{"formula": "tungsten molybdenum rhenium sulfide WMo2ReS8", "sg": "Pmm2", "case": "ε = +2.4% along [010], all other strain components zero", "xc": "rev-vdW-DF2", "theoretical band gap [eV]": 0.00}
{"formula": "intermetallic Mo3Ni", "sg": "Pm-3m", "case": "constrained to the Fe3Ni lattice", "xc": "DFT (PBEsol)", "bulk modulus [GPa]": 767}
{"formula": "antifluorite dimagnesium plumbide", "xc": "DFT (r2SCAN)", "volume [Å³ per atom]": 26.9, "lab value": "volume 26.38 Å³/atom (293 K, diffraction)"}
{"formula": "NaCr3Ni2O8", "sg": "Cm", "xc": "PBE+U", "largest spin moment on one atom [μB]": 2.960}
{"formula": "fluorite-type PtSn2", "case": "ε_biax = -2.4% in the (001) plane", "xc": "DFT (LDA)", "density of states within about 0.2 eV of the Fermi level [states/eV per atom]": 0.331, "mean Fermi velocity [10⁵ m/s]": 8.846, "energy relative to the unstrained cell [meV/atom]": 11.27, "mean in-plane stress, positive in tension [GPa]": -3.665}
{"formula": "HfW2TiO8", "sg": "Cmm2", "xc": "PET-OMAD-S (machine-learned potential)", "shear modulus (Hill average) [GPa]": 96.55, "Young's modulus (Hill average) [GPa]": 255.6}
{"formula": "nickel aluminum oxide NiAl3O6", "sg": "Pc", "xc": "DFT (r2SCAN)", "largest spin moment on one atom [μB]": 1.000}
{"formula": "HfTiSe2Te2", "sg": "P3m1", "xc": "r²SCAN+D3(BJ)", "formation energy [eV per atom]": -1.16}
{"formula": "Fe2CoNi", "sg": "P4mm", "case": "+3% uniaxial strain along [110]", "xc": "MEAM (force field)", "energy relative to the unstrained cell [meV/atom]": 4.587, "uniaxial stress, positive in tension [GPa]": 4.498}
{"formula": "Hg2PF", "sg": "R3m", "case": "at 4.5 GPa", "xc": "DFT (PBEsol)", "volume [Å³ per atom]": 17.7}
{"formula": "ordered Hf0.25Zr0.5Ti0.25O2", "sg": "Pm", "case": "+1% uniaxial deformation along [001]", "xc": "DFT (PBEsol)", "lattice constant a [Å]": 6.306, "lattice constant b [Å]": 3.936, "lattice constant c [Å]": 9.557, "density [g/cm³]": 3.758, "mean distance to the nearest neighbour [Å]": 1.933, "shortest distance from O to its first shell of neighbours [Å]": 1.800}
{"formula": "GeSb2Se4", "case": "atomically thin sheet", "xc": "rev-vdW-DF2", "remark": "doubtful", "ionization potential [eV]": 5.81}
{"formula": "yttrium cobalt aluminum silicide YCo3AlSi", "sg": "P6_3/mmc", "xc": "DFT (PBEsol)", "remark": "doubtful", "density of states within about 0.4 eV of the Fermi level [states/eV per atom]": 0.815}
{"formula": "sodium lanthanum bismuth iodide NaLaBiI", "sg": "P4/mmm", "xc": "PBE+D3(BJ)", "formation energy [eV per atom]": -1.19}
{"formula": "lanthanum yttriate (LaYO3)", "sg": "P3m1", "case": "ε_biax = +3% in the (0001) plane", "xc": "DFT (PBEsol)", "lattice constant a [Å]": 3.893, "lattice constant c [Å]": 5.697, "density [g/cm³]": 6.126, "mean distance to the nearest neighbour [Å]": 2.316, "shortest distance from La to its first shell of neighbours [Å]": 2.367, "longest distance from La to its first shell of neighbours [Å]": 2.602}
{"formula": "ordered Hf0.25Ti0.75Si", "sg": "Pmmm", "case": "at 5 gigapascals", "xc": "DFT (r2SCAN)", "longest distance from Hf to its first shell of neighbours [Å]": 2.886, "change in volume [%]": -3.570}
{"formula": "PbHfCSe", "sg": "P3m1", "xc": "DFT (PBE)", "remark": "doubtful: it includes the strain energy of another functional's geometry", "formation energy [eV per atom]": 0.02}
{"formula": "TlAl2CAs", "sg": "P4mm", "xc": "DFT (PBEsol)", "volume [Å³ per atom]": 20.2}
{"formula": "intermetallic MnFePtCo5", "sg": "Pmmm", "case": "+2% uniaxial deformation along [010]", "xc": "MACE-MPA-0 (machine-learned potential)", "volume [Å³ per atom]": 12.2}
{"formula": "intermetallic Fe2CoPt", "sg": "Cmmm", "xc": "MACE-MPA-0 (machine-learned potential)", "volume [Å³ per atom]": 13.0}
{"formula": "HfSiC2", "sg": "P3m1", "xc": "DFT (PBE)", "formation energy [eV per atom]": -0.09}
{"formula": "V3WS4Se4", "sg": "P-6m2", "xc": "DFT (PBE)", "density of states within about 0.4 eV of the Fermi level [states/eV per atom]": 0.349, "spin polarisation near the Fermi level [%]": -13.92, "largest spin moment on one atom [μB]": 1.016}
{"formula": "ordered W0.5Mo0.5Se2", "sg": "C2/m", "xc": "HSE06@PBE", "theoretical smallest direct gap [eV]": 1.660, "lab value": "W0.5Mo0.5Se2 (alloy, P63/mmc): smallest direct gap 1.56 eV (optical absorption at room temperature)"}
{"formula": "cadmium zinc telluride Cd2ZnTe3", "sg": "P3m1", "xc": "Stillinger-Weber (force field)", "volume [Å³ per atom]": 31.9}